PbNa2Se2O8 (space group R-3m, No. 166) by mBJ → theoretical smallest direct gap 5.925 eV
MgScRbBr6 (space group P312, No. 149) by r²SCAN (remark: doubtful) → hole effective mass m_h* harmonically averaged over directions 2.406 mₑ
PdK2Se2 (space group Cmc21, No. 36), at the lattice parameters of K2PdS2 by MS-B86bl → theoretical smallest direct gap 1.722 eV
PbSnHf4As6 (space group I-42m, No. 121), -0.8% (100) biaxial strain by r²SCAN (remark: without LO-TO splitting) → top zone-centre optical mode 241 1/cm
MoOBr2I2 (space group C2/m, No. 12) by r²SCAN+rVV10 → minimum optical phonon frequency ω_min at the Γ point (imaginary modes negative) -96.05 1/cm
Pt2Mo (space group Fd-3m, No. 227) by PET-OMat-S (machine-learned potential) → volume 16.3 A^3/atom [lab value: Pt2Mo (Immm): volume 14.77 Å³/atom (diffraction)]
AgRhHf4 (space group P4/mmm, No. 123) by r²SCAN → mass per unit volume 13.08 g/cm³, avg. NN distance r_NN 2.910 Å, cell length a 3.233 Å, cell parameter along the c axis 11.23 Å, average nearest-neighbor distance at the 12-coordinate Ag site 3.076 Å
AuSr2O2Br (space group R-3m, No. 166) by BLYP → E_form -2.21 eV per atom
Zn2AuTa3 (space group P4/mmm, No. 123) by rVV10 → volume 16.8 A^3/atom
Ag4Hf4Sc3Y (space group Cm, No. 8) by PET-MAD-S 1.6 (machine-learned potential) → bulk modulus K 79 GPa
In2ScN3 (space group P-3m1, No. 164), -1% (0001) biaxial strain by r²SCAN → minimum optical phonon frequency ω_min at the Γ point (imaginary modes negative) 111.8 1/cm, average lattice thermal conductivity at 300 K 14.11 W m-1 K-1, lattice thermal conductivity perpendicular to the c axis at 300 K 14.81 W m-1 K-1, c-axis lattice thermal conductivity at 300 K 12.71 W m-1 K-1, isotopically pure lattice thermal conductivity κ_pure at 300 K, averaged over x, y and z 14.13 W m-1 K-1
B3 AlAs, +1% (111) biaxial strain by PBEsol on HSE06 bands + spin-orbit coupling → 300 K electron mobility averaged over x, y and z 434.8 cm²/Vs, average electron mobility μ_e parallel to the strain plane at 300 K 456.6 cm²/Vs, electron mobility μ_e normal to the strain plane at 300 K 391.3 cm²/Vs, p-type carrier mobility at 300 K (orientational average) 285.3 cm²/Vs, mean in-plane hole mobility at 300 K (plane of strain) 142.8 cm²/Vs, μ_p normal to the strained plane at 300 K 570.2 cm²/Vs [lab value: unstrained AlAs (F-43m): electron mobility 280 cm²/(V s) (300 K, Hall mobility, highest experimental value), hole mobility 105 cm²/(V s) (300 K)]
Nb2SeS3 (space group P-3m1) by GFN1-xTB (tight binding) → volume 15.7 A^3/atom
ordered AlP0.5Sb0.5 (space group P3m1, No. 156) by PET-OMAD-S (machine-learned potential) → minimum optical phonon frequency ω_min at the Γ point (imaginary modes negative) 66.67 1/cm
OsNaCsO4 (space group I-4, No. 82), -1.5% (100) biaxial strain, out-of-plane dimension fixed by r²SCAN → strain energy E_s 1.370 meV per atom, mean in-plane stress σ_∥ (positive = tensile) -0.645 GPa
BiY2SbSe6 (space group Pm, No. 6) by r²SCAN (remark: without LO-TO splitting) → top zone-centre optical mode 208 1/cm
CaS2 (space group Immm, No. 71) by SevenNet-l3i5 (machine-learned potential) → polycrystalline shear modulus in the Voigt-Reuss-Hill approximation 16.03 GPa, E_VRH 42.67 GPa, Poisson's ratio ν_H in the Hill approximation 0.331, isotropic aggregate V_P 5.077 km/s, polycrystalline shear wave velocity 2.552 km/s, Debye temperature (elastic) 297.8 K
PtCu2Ag (space group P-6m2, No. 187) by PET-OMAD-S (machine-learned potential) (remark: without LO-TO splitting) → top zone-centre optical mode 225 1/cm
CdB2PbO6 (space group R-3, No. 148) by r²SCAN+rVV10 → hole effective mass m_h* harmonically averaged over directions 1.472 mₑ
AgNa2Cl3 (space group Immm, No. 71), +2% (001) biaxial strain by HSE06 → volume 22.9 A^3/atom
Au3Pt (space group C2/m, No. 12), +2.4% (001) biaxial strain, out-of-plane dimension fixed by r²SCAN → average band velocity magnitude at E_F 8.175 10⁵ m/s, strain energy E_s 20.31 meV per atom, mean in-plane stress σ_∥ (positive = tensile) 7.502 GPa
In2AlMgSr2 (space group Cm, No. 8), uniaxial strain ∥ [010]: +0.75% by HSEsol+SOC → theoretical band gap E_g 0.00 eV
ordered In0.2Ga0.6Al0.2N (space group Imm2, No. 44) by PET-OMat-S (machine-learned potential) → polycrystalline shear modulus in the Voigt-Reuss-Hill approximation 93.54 GPa, E_VRH 234.7 GPa, Poisson's ratio ν_H in the Hill approximation 0.255, empirical Vickers hardness estimate 14.12 GPa, isotropic aggregate V_P 7.072 km/s, polycrystalline shear wave velocity 4.058 km/s
LiRh2Ge (space group Immm) by HSE06 → theoretical band gap E_g 0.00 eV
ordered In0.6Ga0.4P0.4As0.6 (space group C2, No. 5) by PET-MAD-S 1.6 (machine-learned potential) → volume 25.0 A^3/atom
TiHf2Te6 (space group C2/m, No. 12) by HSE06 → theoretical band gap E_g 0.00 eV
SrHfPtAs2 (space group I-4m2) by PBEsol → bulk modulus K 73 GPa
YMg2Sr (space group P4/mmm, No. 123) by PBEsol → resistivity ρ at 300 K 66.1 μΩ cm
PdNi4 (space group I4/m) by HSE06 (remark: doubtful: it relaxed to a cell whose proportions differ from the given one's by over 8%) → DOS within ~0.4 eV of E_F 0.399 states/eV per atom, spin polarization near the Fermi level -44.05 %, maximum site-projected spin moment 0.956 Bohr magnetons
CuZnPb4O6 (space group C2/m, No. 12) by optB86b-vdW → net magnetization 0.08 μ_B/atom
TiScS (space group P4/nmm, No. 129) by PBEsol → E_form -1.26 eV per atom
AlIn2Zr (space group I4/mmm, No. 139) by HSE06 → minimum optical phonon frequency ω_min at the Γ point (imaginary modes negative) 93.27 1/cm